DFT results

We ran r²SCAN on Pb substituting for Ta in Ta4N5 (I4/m) (1 in 16) and found that its substitution energy is 7.34 eV.

We ran r²SCAN on LaScPd6 (P4/mmm) and found that its average DOS within approximately ±0.4 eV of the Fermi level is 0.419 states/eV per atom.

We ran r²SCAN on the (0001) surface of Ca2Pd6Sn intermetallic (P-3m1, #164) (slab thickness = 6.0 Å) and found that its average nearest-neighbor distance ⟨d_NN⟩ is 2.675 Å, its geometric slab thickness excluding atomic radii is 3.819 Å and its closest atom–atom distance is 2.570 Å.

When BaCuBiTe3 (P21/m) is calculated with PET-OMat-S+D3(BJ) (machine-learned potential), the lowest zone-center optical phonon frequency (negative if imaginary) is 29.63 cm⁻¹.

We ran HSE on a (110)-oriented film of Mg2Sc3Ni2 intermetallic (about 11 Å thick, orientation given in the ordered crystal's axes, with lithium in place of the outermost magnesium) and found that its net spin moment is 0.10 μB/atom.

When a Mo_Te center in InSiTe3 (P-31m, #162) (1 out of 18) is calculated with r²SCAN (remark: doubtful: it includes the strain energy of another functional's geometry), the substitution energy is 3.41 eV.

When Co substituting for Fe in Nb2V3Fe (R-3m) (1 in 4) is calculated with r²SCAN, the substitution energy is -0.09 eV.

When the (0001) surface of MgCu2Zn4 (R-3m) (6.2 Å film) is calculated with r²SCAN, the average nearest-neighbor distance ⟨d_NN⟩ is 2.501 Å, the geometric slab thickness excluding atomic radii is 5.179 Å and the closest atom–atom distance is 2.451 Å.

We ran HISS on La2Ni2Au intermetallic (Cmmm, #65) and found that its average DOS within approximately ±0.4 eV of the Fermi level is 0.508 states/eV per atom, its G_H is 22.92 GPa, its Hill Young's modulus E_H is 62.63 GPa and its isotropic Poisson ratio (VRH) is 0.366.

We ran r²SCAN on Fe substituting for W in WO3 (Pbcn) (1 in 8) and found that its ⟨d⟩ from the doped site to its 6 NNs is 1.857 Å and its atomic volume change ΔΩ/Ω_0 is -4.476 %.

When Rh substituting for Mg in MgGeP2 (I-42d) (1 in 8) is calculated with HSE, the substitution energy is 1.25 eV.

We ran r2SCAN+D3(BJ) on a Nb_Hf center in HfS3 (hafnium trisulfide) (P21/m, #11) (1 out of 12) and found that its calculated largest eigenvalue gap in the neighborhood of the Fermi level is 1.109 eV and its calculated energy separation between the highest filled and lowest empty states is 0.000 eV. Experiment gives undoped HfS3 (P21/m) a band gap of 1.95 eV.

We ran EAM (force field) on Ta2Fe3Co intermetallic (P63/mmc, #194) and found that its elastic stiffness constant C44 is 74.54 GPa, its isotropic Poisson ratio (VRH) is 0.330, its longitudinal wave velocity of the polycrystalline aggregate is 5.071 km s⁻¹, its polycrystalline transverse sound velocity is 2.552 km s⁻¹ and its elastic-constant Debye temperature T_D is 362.1 K.

We ran GGA-PBEsol on OTeZr (P4/nmm, #129) and found that its electron band mass is 0.98 m_0.

We ran HSE on an O_i (q = 0) center in strontium osmium oxide Sr2OsO6 (P-3, #147) (27 atoms per supercell) and found that its calculated largest eigenvalue gap in the neighborhood of the Fermi level is 1.268 eV and its calculated energy separation between the highest filled and lowest empty states is 1.268 eV.

We ran BEEF-vdW on the (110) surface of tantalum tungsten molybdenum nitride Ta2WMo3N4 (P4mm, #99) (slab thickness = 6.4 Å) and found that its electron work function is 3.91 eV.